First-principles data

| formula | symmetry | case | measured | method | remark | result |
|---|---|---|---|---|---|---|
| TaW2Mo | Pmmm | - | - | TPSS | - | density of states within about 0.2 eV of the Fermi level 0.395 states/eV per atom; mean Fermi velocity 7.676 10⁵ m/s |
| WC-type NbN | P-6m2 | +2% uniaxial strain along [11-20], other dimensions held | NbN (Fm-3m): plasma energy = 8.89 eV (film, Drude-Lorentz fit to a published dielectric function) | GGA-PBEsol | - | density of states within about 0.2 eV of the Fermi level 0.118 states/eV per atom; Drude plasma energy (mean over directions) 1.698 eV; resistivity times mean free path, ρλ (mean over directions) 58.05 10⁻¹⁶ Ω m²; energy relative to the unstrained cell 7.831 meV/atom; uniaxial stress, positive in tension 11.40 GPa |
| CuAl6 | R-3 | - | - | LDA+SOC | - | density of states within about 0.2 eV of the Fermi level 0.372 states/eV per atom |
| Li2AgSn | F-43m | - | - | WC | - | density of states within about 0.2 eV of the Fermi level 0.262 states/eV per atom; mean Fermi velocity 10.20 10⁵ m/s |
| sodium | Im-3m | under 2 GPa | Na (Im-3m) at ambient pressure: shear modulus = 2.53 GPa; Na (bcc, Im-3m) at ambient pressure: Young's modulus = 6.8 GPa (298 K), C11 = 7 GPa (single crystal, 298 K), C12 = 6.33 GPa | GGA-PBEsol | - | density of states within about 0.2 eV of the Fermi level 0.415 states/eV per atom; mean Fermi velocity 11.10 10⁵ m/s; shear modulus (Hill average) 4.01 GPa; Young's modulus (Hill average) 11.02 GPa; elastic constant C11 16.12 GPa; elastic constant C12 13.87 GPa |
| Be | P63/mmc | - | - | r²SCAN | - | density of states within about 0.2 eV of the Fermi level 0.052 states/eV per atom; Drude plasma energy (mean over directions) 5.952 eV; Drude plasma energy (in the basal plane) 6.396 eV; Drude plasma energy (along c) 4.943 eV; resistivity times mean free path, ρλ (mean over directions) 18.78 10⁻¹⁶ Ω m²; resistivity times mean free path, ρλ (in the basal plane) 16.65 10⁻¹⁶ Ω m² |
| LuAuGe | P63mc | +4.5% biaxial strain in the (0001) plane | - | GGA-PBE | - | density of states within about 0.2 eV of the Fermi level 0.193 states/eV per atom |
| body-centered tetragonal indium | - | - | plasma energy = 10.9 eV (unrestricted Drude plus two-Lorentz fit) | DFT-LDA | - | density of states within about 0.2 eV of the Fermi level 0.446 states/eV per atom; mean Fermi velocity 14.92 10⁵ m/s; Drude plasma energy (mean over directions) 10.58 eV; Drude plasma energy (in the basal plane) 10.71 eV; Drude plasma energy (along c) 10.31 eV; resistivity times mean free path, ρλ (mean over directions) 7.072 10⁻¹⁶ Ω m² |
| Mo3Ag | Pm-3n | - | - | GGA-PBEsol | - | density of states within about 0.2 eV of the Fermi level 0.778 states/eV per atom; shear modulus (Hill average) 67.46 GPa; Young's modulus (Hill average) 185.4 GPa; elastic constant C11 441.1 GPa; elastic constant C12 148.8 GPa; elastic constant C44 37.82 GPa |
| L10 NiCu | - | - | - | GGA-PBE | doubtful | density of states within about 0.2 eV of the Fermi level 1.142 states/eV per atom |
| W2CoB2 | Immm | - | - | GGA-PBEsol | - | density of states within about 0.2 eV of the Fermi level 0.472 states/eV per atom; Drude plasma energy (mean over directions) 4.369 eV; resistivity times mean free path, ρλ (mean over directions) 10.56 10⁻¹⁶ Ω m² |
| Sc2In | P63/mmc | - | - | GGA-PBEsol | - | density of states within about 0.2 eV of the Fermi level 1.389 states/eV per atom; Drude plasma energy (mean over directions) 2.876 eV; Drude plasma energy (in the basal plane) 2.301 eV; Drude plasma energy (along c) 3.772 eV; resistivity times mean free path, ρλ (mean over directions) 13.97 10⁻¹⁶ Ω m²; resistivity times mean free path, ρλ (in the basal plane) 21.18 10⁻¹⁶ Ω m² |
| NaRhO2 | R-3m | - | - | GGA-PBEsol | - | density of states within about 0.2 eV of the Fermi level 0.234 states/eV per atom; mean Fermi velocity 1.502 10⁵ m/s |
| ScAuGe | P63mc | +1% biaxial (0001) strain at constant perpendicular cell length | - | GGA-PBE | doubtful | density of states within about 0.2 eV of the Fermi level 0.183 states/eV per atom |
| LiMgPtSn | F-43m | - | - | GGA-PBEsol | - | density of states within about 0.2 eV of the Fermi level 0.270 states/eV per atom; mean Fermi velocity 9.738 10⁵ m/s; shear modulus (Hill average) 45.67 GPa; Young's modulus (Hill average) 118.5 GPa; elastic constant C11 125.7 GPa; elastic constant C12 83.79 GPa |
| Zr2HfC3 | I4/mmm | with the lattice vectors of Zr2TaC3 | - | GGA-PBEsol | - | density of states within about 0.2 eV of the Fermi level 0.140 states/eV per atom |